Simulation summary

| Compound | Symmetry | Case | experiment | Functional | Remark | V/N [Å³ per atom] |
|---|---|---|---|---|---|---|
| Fe3CoPdNi | Amm2 | - | - | EAM (force field) | - | 12.1 |
| HfTi4N5 | I4/m | - | - | GFN1-xTB (tight binding) | - | 9.3 |
| paraelectric lithium niobate | - | - | volume 10.29 Å³/atom (diffraction) | r2SCAN | - | 10.6 |
| ErHf2Zr | Pmm2, orthorhombic | - | - | PET-OMat-S (machine-learned potential) | - | 24.2 |
| Li2LaNdO4 | I-4m2, tetragonal | - | - | MACE-MPA-0 (machine-learned potential) | - | 15.5 |
| K6TaNbO16 | C2 | - | - | PBE | - | 16.0 |
| RuFe2Ni | P4/mmm, tetragonal | - | - | MACE-MPA-0 (machine-learned potential) | - | 12.3 |
| La3Pb | Pm-3m, cubic | - | - | PBEsol | - | 30.9 |
| SiSn | Imm2, orthorhombic | uniaxially strained by +2% along [100] | - | PBEsol | - | 27.1 |
| HfTiGe2Si2 | C2, monoclinic | biaxially strained by +1.2% in the (001) plane | - | MACE-MPA-0 (machine-learned potential) | - | 16.3 |
| In2GaAlSe6 | P-6m2 | at 1 GPa | - | PW91 | - | 25.0 |
| KGdO2 | R-3m | - | - | PET-OMat-S (machine-learned potential) | - | 17.0 |
| rutile-type tungsten dioxide | - | - | WO2 (P21/c): volume 11.09 Å³/atom (diffraction) | PET-OMAD-S (machine-learned potential) | - | 11.0 |
| Li2PtF6 | P42/mnm | +1% biaxial strain in the (001) plane | unstrained Li2PtF6 (P42/mnm): volume 10.93 Å³/atom (150 K, diffraction) | PBE | - | 11.8 |
| Mg4SnSiO8 | P3m1, trigonal | uniaxially strained by +1.5% along [0001] | - | rigid-ion Morse (force field) | - | 11.7 |
| Cu2CN2 | I4/mmm, tetragonal | biaxially strained by -1.5% in the (100) plane | - | MACE-MPA-0 (machine-learned potential) | - | 12.4 |
| Sb | Im-3m | - | Sb (R-3m): volume 30.20 Å³/atom (diffraction) | PBEsol | - | 25.8 |
| LiPO2 | P3m1, trigonal | - | - | LDA | - | 11.6 |
| BaSrRu2O6 | Amm2 | +0.5% biaxial strain in the (010) plane | - | PBEsol | - | 12.5 |
| InAl5N6 | P3m1, trigonal | - | - | MACE-MPA-0 (machine-learned potential) | - | 11.4 |
| NbWS4 | P-3m1 | -1.5% biaxial strain in the (0001) plane | - | PBE+D3(BJ) | - | 17.5 |
| HfNb2WN2 | P4mm, tetragonal | - | - | PW91 | - | 13.5 |
| KAu3S2 | C2/m | +1.5% uniaxial strain along [001] | - | PBE | doubtful: it relaxed to a cell whose proportions differ from the given one's by over 8% | 28.3 |
| SnGeSi4 | Imm2, orthorhombic | biaxially strained by +1% in the (001) plane | - | PBEsol | - | 22.8 |
| MgCdS2 | R3m, rhombohedral | - | - | vdW-DF-C09 | - | 23.9 |
| TiSiC2 | R3m, rhombohedral | - | - | MACE-MPA-0 (machine-learned potential) | - | 11.8 |
| SnGe5N8 | F-43m | +0.8% uniaxial strain along [001] | - | PBE | - | 10.9 |
| aluminum nitride | P6_3/mmc, hexagonal | - | AlN (P63mc): volume 10.43 Å³/atom (diffraction) | LDA | - | 14.8 |
| Mg2ZnO3 | P-3m1, trigonal | biaxially strained by +1% in the (0001) plane | - | LDA | - | 9.2 |
| InScNP | P3m1, trigonal | biaxially strained by +1.5% in the (0001) plane | - | PBE | - | 20.2 |
| zinc oxide | P4_2/mnm, tetragonal | - | ZnO (P63mc): volume 11.90 Å³/atom (293 K, diffraction) | PBEsol | - | 12.3 |
| CdHgZnTe3 | Cm, monoclinic | - | - | r2SCAN | - | 32.9 |